Computed values

## InHfNbN4 (Ima2)
r2SCAN results
static relative permittivity: 44.3

## LiRh6P4 (P-6m2)
a learned potential, harmonic, on a structure that the potential relaxed and DFT didn't results
minimum optical mode frequency at Γ from a machine-learning force field (MLFF, imaginary modes negative): 61 1/cm
highest Γ-point phonon frequency without LO-TO splitting (machine-learning potential): 444 1/cm
lowest vibrational wavenumber among modes that double the unit cell (machine-learned force field, negative when imaginary): 45 1/cm
frequency of the most unstable phonon mode with a machine-learned interatomic potential (negative, or 0 if all modes are stable): 0 1/cm
phonon ω_max (MLIP): 444 1/cm
first moment of the normalised phonon DOS from a machine-learned potential: 228 1/cm

## beta-hafnium nitride iodide
r²SCAN+D4 results
electron density-of-states effective mass: 3.00 m_0
smallest vertical gap to the next band up among states near the conduction band edge: 1.35 eV
effective electron mass m_n* in the direction of lowest mass: 0.64 m_0
heaviest principal electron mass: 33.4 m_0
splitting between the lowest and next conduction bands at the conduction band minimum: 1.40 eV
hole DOS mass: 1.66 m_0

## LiCaBiSe3 (Cm, #8)
HSE06 results
calculated band gap E_g: 1.42 eV

## KHoTi2O6 (C2/m, #12)
r2SCAN results
high-frequency relative permittivity: 5.63
lowest zone-center optical phonon frequency: 38 1/cm
highest phonon frequency at Γ with the non-analytical term correction: 825 1/cm
mean polar phonon frequency: 44 1/cm

## BaPdAs (P-6m2, #187)
r²SCAN+rVV10 results
density ρ: 6.84 g/cm^3
energy relative to the most stable decomposition products: -37 meV per atom
cohesive energy: 4.31 eV/atom
total DOS at the Fermi energy: 0.49 per eV per atom

## WCrP2 (P63/mmc), wavelength: 633, thickness: 10
PBEsol results
planar-surface α_s: 48 %
VLT of a 10 nm film: 29 %
width of the spectral range with hyperbolic behavior: 0.00 eV

## Nb9Pd (R-3m)
r²SCAN+rVV10 results
density ρ: 8.94 g/cm^3
energy relative to the most stable decomposition products: 38 meV per atom
cohesive energy: 6.58 eV/atom
total DOS at the Fermi energy: 0.96 per eV per atom

## Cd12Si23C23 (P3m1)
PBEsol results
cell volume per atom: 12.5 Å3/atom

## Bi2Se3 (C2/c)
r²SCAN+rVV10 results
cell volume per atom: 30.6 Å3/atom
experiment: Bi2Se3 (R-3m): volume = 28.38 Å³/atom (diffraction)

## Ru4CuGa3 (Im-3m, #229)
PBEsol results
phonon contribution to the resistivity at T = 300 K along the best-conducting axis: 13.82 μΩ cm
ratio of the largest to the smallest principal resistivity: 1.00
resistivity due to phonon scattering at 77 K, calculated with Ziman's formula: 2.32 μΩ cm
temperature coefficient of the phonon-limited resistivity at 300 K: 0.36 % per K
electron mean free time in the Drude model at 300 K: 11.0 fs
ħω_p (PBEsol): 5.68 eV

## KReP2 (P63/mmc, #194)
r²SCAN+rVV10 results
calculated band gap E_g: 0.65 eV